[HSE03] HfWZn₄ (space group No. 216): volume = 15.0 Å³/atom
[PET-MAD-S 1.6 (machine-learned potential)] O₂Pb (space group No. 141), -1.5% biaxial strain in the (100) plane (remark: without LO-TO splitting): highest zone-center phonon = 669 cm-1 [observed: unstrained O2Pb (P42/mnm): highest zone-centre phonon = 653 cm⁻¹ (Raman)]
[HSE06] YCuMnGe2 (space group I-4m2), -0.75% uniaxial strain along [110] (remark: without LO-TO splitting): highest zone-center phonon = 259 cm-1
[EAM (force field)] AgPd₂W (space group No. 123), +1.5% biaxial strain in the (001) plane, other dimensions held: energy relative to the unstrained cell = 6.169 meV/atom, mean in-plane stress, positive in tension = 3.875 GPa
[SCAN] SSe₃TiW (space group No. 156) (remark: doubtful: it includes the strain energy of another functional's geometry): formation energy = -0.88 eV/atom
[PBEsol] As₃Cd₄Cs (space group No. 123): calculated band gap = 0.15 eV
[r2SCAN] Zn6S5Te (space group Cm): hole mass (harmonic mean over directions) = 0.352 m_e
[SevenNet-0 (machine-learned potential)] As₂Nb₃SiZr₃ (space group No. 189): elastic constant C44 = 31.57 GPa, Poisson's ratio (Hill average) = 0.403, longitudinal speed of sound in a polycrystal = 4.952 km/s, transverse speed of sound in a polycrystal = 1.998 km/s, elastic Debye temperature = 254.2 K
[r²SCAN+D3(BJ)] Ge₂Ru (space group No. 140): density of states within about 0.4 eV of the Fermi level = 0.483 states/eV per atom
[EAM (force field)] Au₈Mo (space group No. 139): lowest optical phonon at the zone centre (negative if imaginary) = 62.22 cm⁻¹
[r2SCAN] AuKTe (space group No. 194): volume = 31.4 Å³/atom [observed: volume = 30.36 Å³/atom (diffraction)]
[LDA] HfNbPtSe₆ (space group No. 156): density of states within about 0.2 eV of the Fermi level = 0.323 states/eV per atom
[r2SCAN] Cu₂PtTi (space group No. 123): volume = 13.7 Å³/atom
[PBEsol] IrY (space group No. 194): bulk modulus = 118 GPa
[DD-RSH-CAM] GeS₅Sn₄ (space group No. 79): calculated smallest direct gap = 0.608 eV
[PET-OMAD-S (machine-learned potential)] M-O₄TaY, +3% uniaxial strain along [100], other dimensions held: energy relative to the unstrained cell = 8.839 meV/atom, uniaxial stress, positive in tension = 7.401 GPa
[rev-vdW-DF2] Pb₂S₃ (space group No. 166): density of states within about 0.2 eV of the Fermi level = 0.534 states/eV per atom
[PBEsol] InBN2 (space group P-4m2): elastic constant C13 = 155.2 GPa, elastic constant C33 = 428.6 GPa, elastic constant C44 = 118.6 GPa, Poisson's ratio (Hill average) = 0.279, longitudinal speed of sound in a polycrystal = 7.590 km/s, transverse speed of sound in a polycrystal = 4.202 km/s
[r²SCAN+rVV10] Co₃Sc₂Zr (space group No. 123): density of states within about 0.4 eV of the Fermi level = 0.399 states/eV per atom, spin polarisation near the Fermi level = 37.67 %, largest spin moment on one atom = 1.188 μB
[HSE12s] CdSiSr (space group No. 119), on the lattice of SrAgSi: density of states within about 0.2 eV of the Fermi level = 0.390 states/eV per atom
[HSE06] AgB₂CuS₄ (space group No. 82), -1.2% biaxial strain in the (100) plane: lowest optical phonon at the zone centre (negative if imaginary) = 62.86 cm⁻¹
[PBEsol] Cu₃Ni₄Pd (space group No. 166): magnetic moment = 0.23 μB/atom
[r2SCAN] HfN₄Nb₂Ru (space group No. 156): density of states within about 0.2 eV of the Fermi level = 0.268 states/eV per atom
[PET-OMat-S+D3(BJ) (machine-learned potential)] As₄Cl₄SeTe₃ (space group No. 1): shear modulus (Hill average) = 11.97 GPa, Young's modulus (Hill average) = 30.66 GPa, highest zone-centre vibration of the computed cell = 248.2 cm⁻¹, Poisson's ratio (Hill average) = 0.281
[HSE06] Ni₃Rh₂ (space group No. 71), -1.5% biaxial strain in the (100) plane: calculated band gap = 0.00 eV
[rev-vdW-DF2] PtN2O2 (space group R-3m): formation energy = -0.35 eV/atom
[HSE03] S₄SeZn₅ (space group No. 160): calculated smallest direct gap = 2.451 eV, hole mass (harmonic mean over directions) = 0.432 m_e
[HSE06] AsBGa₃PSb₂ (space group No. 6) (remark: doubtful): calculated band gap = 0.33 eV
[r2SCAN] Al₅AsP₄ (space group No. 44), at 2 GPa: calculated smallest direct gap = 1.714 eV
[PET-OMat-S (machine-learned potential)] Ba₃O₈V₂ (space group No. 166), -1.5% biaxial strain in the (0001) plane, other dimensions held: energy relative to the unstrained cell = 3.433 meV/atom, mean in-plane stress, positive in tension = -2.267 GPa
[RPA@r²SCAN] CaO₆SeZn₂ (space group No. 146): formation energy = -1.65 eV/atom
[PBEsol] Al₃Co₂Fe₄Si₃ (space group No. 44): longitudinal speed of sound in a polycrystal = 8.100 km/s, transverse speed of sound in a polycrystal = 4.756 km/s, elastic Debye temperature = 714.0 K